optB88-vdW predicts that alpha-titanium (space group P6_3/mmc) has a density of states within about 0.2 eV of the Fermi level of 1.093 states/eV per atom, a mean Fermi velocity of 2.548 10⁵ m/s, a Drude plasma energy (mean over directions) of 3.889 eV, a Drude plasma energy (in the basal plane) of 3.858 eV, a Drude plasma energy (along c) of 3.951 eV and a resistivity times mean free path, ρλ (mean over directions) of 11.55 10⁻¹⁶ Ω m². Experimentally, it has a plasma energy of 2.52 eV (Drude fit by eye to infrared optical constants).
GGA-PBEsol predicts that Hf2NbC2N (space group P3m1) has a density of states within about 0.2 eV of the Fermi level of 0.268 states/eV per atom, a shear modulus (Hill average) of 192.3 GPa, a Young's modulus (Hill average) of 468.2 GPa, an elastic constant C11 of 522.3 GPa, an elastic constant C12 of 138.9 GPa and an elastic constant C13 of 167.3 GPa.
GGA-PBEsol gives nickel selenide (NiSe) (space group P6_3/mmc) (using the NiS cell parameters) a density of states within about 0.2 eV of the Fermi level of 0.502 states/eV per atom, a shear modulus (Hill average) of 41.36 GPa, a Young's modulus (Hill average) of 117.8 GPa, an elastic constant C11 of 318.9 GPa, an elastic constant C12 of 264.4 GPa and an elastic constant C13 of 222.6 GPa.
WC gives HfRh3 (space group Pm-3m) (-3.6% biaxial strain in (001), no Poisson relaxation) a density of states within about 0.2 eV of the Fermi level of 0.767 states/eV per atom and a mean Fermi velocity of 4.845 10⁵ m/s.
GGA-PBEsol predicts that YNi2P2 (space group I4/mmm) has a density of states within about 0.2 eV of the Fermi level of 0.298 states/eV per atom, a Drude plasma energy (mean over directions) of 4.186 eV, a Drude plasma energy (in the basal plane) of 4.004 eV, a Drude plasma energy (along c) of 4.529 eV, a resistivity times mean free path, ρλ (mean over directions) of 15.39 10⁻¹⁶ Ω m² and a resistivity times mean free path, ρλ (in the basal plane) of 17.05 10⁻¹⁶ Ω m².
GGA-PBEsol gives BaAg2As2 (space group I4/mmm) (using the BaPd2As2 cell parameters) a density of states within about 0.2 eV of the Fermi level of 0.340 states/eV per atom, a Drude plasma energy (mean over directions) of 3.176 eV, a Drude plasma energy (in the basal plane) of 2.986 eV, a Drude plasma energy (along c) of 3.525 eV, a resistivity times mean free path, ρλ (mean over directions) of 25.04 10⁻¹⁶ Ω m² and a resistivity times mean free path, ρλ (in the basal plane) of 31.02 10⁻¹⁶ Ω m².
LDA gives Ag (space group Fm-3m) a density of states within about 0.2 eV of the Fermi level of 0.263 states/eV per atom, a mean Fermi velocity of 14.19 10⁵ m/s, a Drude plasma energy (mean over directions) of 9.200 eV and a resistivity times mean free path, ρλ (mean over directions) of 8.363 10⁻¹⁶ Ω m². In the lab, Ag (Fm-3m) shows a plasma energy of 9.1 eV (Drude model parameter).
WC gives TaVCN (space group P-6m2) a density of states within about 0.2 eV of the Fermi level of 0.482 states/eV per atom and a mean Fermi velocity of 4.694 10⁵ m/s.
LDA predicts that bcc rubidium (under biaxial strain of +0.8% in the (001) plane) has a density of states within about 0.2 eV of the Fermi level of 0.890 states/eV per atom and a mean Fermi velocity of 7.019 10⁵ m/s.
RPBE gives TaMoCO (space group P3m1) (using the TaMoCN cell parameters) a density of states within about 0.2 eV of the Fermi level of 0.514 states/eV per atom and a mean Fermi velocity of 4.057 10⁵ m/s.
WC gives AgSn2 (space group Fm-3m) (remark: doubtful) a density of states within about 0.2 eV of the Fermi level of 0.536 states/eV per atom and a mean Fermi velocity of 10.20 10⁵ m/s.
r²SCAN gives AuCu3-type YIn3 a density of states within about 0.2 eV of the Fermi level of 0.421 states/eV per atom, a mean Fermi velocity of 7.553 10⁵ m/s, a Drude plasma energy (mean over directions) of 6.558 eV and a resistivity times mean free path, ρλ (mean over directions) of 10.98 10⁻¹⁶ Ω m².
revPBE predicts that white tin (tin) (-2.4% biaxial strain in (001), no Poisson relaxation) has a density of states within about 0.2 eV of the Fermi level of 0.427 states/eV per atom and a mean Fermi velocity of 13.43 10⁵ m/s.
revPBE predicts that divanadium carbide (V2C) (space group P-3m1) (using the Ta2C cell parameters) has a density of states within about 0.2 eV of the Fermi level of 0.971 states/eV per atom and a mean Fermi velocity of 1.724 10⁵ m/s.
LDA gives NbTaC2 (space group R-3m) (on the lattice of ZrTaC2) a density of states within about 0.2 eV of the Fermi level of 0.361 states/eV per atom and a mean Fermi velocity of 7.068 10⁵ m/s.
AM05 gives rock-salt titanium carbide (under an applied pressure of 3 GPa) a density of states within about 0.2 eV of the Fermi level of 0.150 states/eV per atom, a mean Fermi velocity of 5.579 10⁵ m/s, a Drude plasma energy (mean over directions) of 3.568 eV and a resistivity times mean free path, ρλ (mean over directions) of 23.94 10⁻¹⁶ Ω m².
r²SCAN predicts that Nb2Zr2CN (space group P4mm) (using the Nb2W2CN cell parameters) has a density of states within about 0.2 eV of the Fermi level of 0.676 states/eV per atom.
r²SCAN gives TaMoC2 (space group P-3m1) a density of states within about 0.2 eV of the Fermi level of 0.562 states/eV per atom and a mean Fermi velocity of 3.979 10⁵ m/s.
GGA-PBE gives GaAu (space group P4/nmm) a density of states within about 0.2 eV of the Fermi level of 0.300 states/eV per atom.
LDA predicts that B2 LaTl has a density of states within about 0.2 eV of the Fermi level of 0.973 states/eV per atom, a mean Fermi velocity of 2.667 10⁵ m/s, a shear modulus (Hill average) of 15.03 GPa, a Young's modulus (Hill average) of 41.63 GPa, an elastic constant C11 of 66.84 GPa and an elastic constant C12 of 56.86 GPa.
optB88-vdW gives TaTiMo2 (space group P2/m) a density of states within about 0.2 eV of the Fermi level of 1.169 states/eV per atom and a mean Fermi velocity of 3.895 10⁵ m/s.
GGA-PBEsol gives C15 Pt2La (space group Fd-3m) a density of states within about 0.2 eV of the Fermi level of 0.370 states/eV per atom, a Drude plasma energy (mean over directions) of 2.987 eV and a resistivity times mean free path, ρλ (mean over directions) of 25.27 10⁻¹⁶ Ω m².
PBEsol+SOC predicts that iridium oxide (IrO2) (space group P4_2/mnm) (under an applied pressure of 12 GPa) has a density of states within about 0.2 eV of the Fermi level of 0.434 states/eV per atom.
rSCAN gives Li2PtAl (space group F-43m) a density of states within about 0.2 eV of the Fermi level of 0.327 states/eV per atom and a mean Fermi velocity of 9.065 10⁵ m/s.
GGA-PBE predicts that A15 Ti3Pt has a density of states within about 0.2 eV of the Fermi level of 1.247 states/eV per atom.
r²SCAN gives VTaC2 (space group P-6m2) a density of states within about 0.2 eV of the Fermi level of 0.535 states/eV per atom, a mean Fermi velocity of 4.696 10⁵ m/s, a Drude plasma energy (mean over directions) of 5.528 eV, a Drude plasma energy (in the basal plane) of 4.701 eV, a Drude plasma energy (along c) of 6.890 eV and a resistivity times mean free path, ρλ (mean over directions) of 8.506 10⁻¹⁶ Ω m².
GGA-PBEsol gives rock-salt cadmium oxide (remark: doubtful) a density of states within about 0.2 eV of the Fermi level of 0.044 states/eV per atom.
PW91 gives CoCuAg2 (space group Fm-3m) a density of states within about 0.2 eV of the Fermi level of 1.474 states/eV per atom, a mean Fermi velocity of 1.977 10⁵ m/s, a spin polarisation near the Fermi level of -79.40 % and a largest spin moment on one atom of 1.561 μB.
LDA predicts that ZrVC2 (space group P4/mmm) has a density of states within about 0.2 eV of the Fermi level of 0.472 states/eV per atom and a mean Fermi velocity of 4.003 10⁵ m/s.
LDA gives hexagonal close-packed zirconium a density of states within about 0.2 eV of the Fermi level of 1.038 states/eV per atom and a mean Fermi velocity of 3.337 10⁵ m/s.
GGA-PBEsol predicts that Pt2Si3 (space group P-3m1) has a density of states within about 0.2 eV of the Fermi level of 0.432 states/eV per atom.
GGA-PBEsol gives LuCd (space group Pm-3m) (using the LuZn cell parameters) a density of states within about 0.2 eV of the Fermi level of 0.942 states/eV per atom and a mean Fermi velocity of 3.607 10⁵ m/s.